DFT-r2SCAN run on CdZn7Se8 (space group F-43m) finished: calculated band gap = 1.68 eV
r²SCAN+rVV10 run on LiScS2 (space group R-3m) finished: calculated band gap = 1.83 eV
DFT-HSE06 run on LuBi(BO3)2 (space group R-3) finished: calculated band gap = 5.23 eV
DFT-r2SCAN run on Zr3PdC (space group Cmcm) finished: calculated band gap = 0.00 eV
r²SCAN+rVV10 run on dolomite CaMg(CO3)2 (space group R-3) finished: calculated band gap = 5.86 eV
DFT-HSE06 run on Sm2OSe2 (space group P21/c) (remark: 4f levels left out) finished: calculated band gap = 2.94 eV
DFT-HSE06 run on Ca2SiO4 (space group Fd-3m) finished: calculated band gap = 4.03 eV
DFT-HSE06 run on Lu17Al6CrO36 (space group P1) finished: calculated band gap = 4.64 eV
DFT-r2SCAN run on NdCo2As2 (space group I4/mmm) (remark: 4f levels left out) finished: calculated band gap = 0.00 eV
r²SCAN+rVV10 run on In4AsTe3 (space group I4/mmm) finished: calculated band gap = 0.00 eV
DFT-HSE06 run on InSb3Te6 (space group R3m) finished: calculated band gap = 0.18 eV
DFT-HSE06 run on Bi2MoO6 (space group C2/m) finished: calculated band gap = 2.51 eV [measured: Bi2MoO6 (orthorhombic gamma (Aurivillius), Pca21): band gap = 2.64 eV (powder, UV-visible diffuse reflectance)]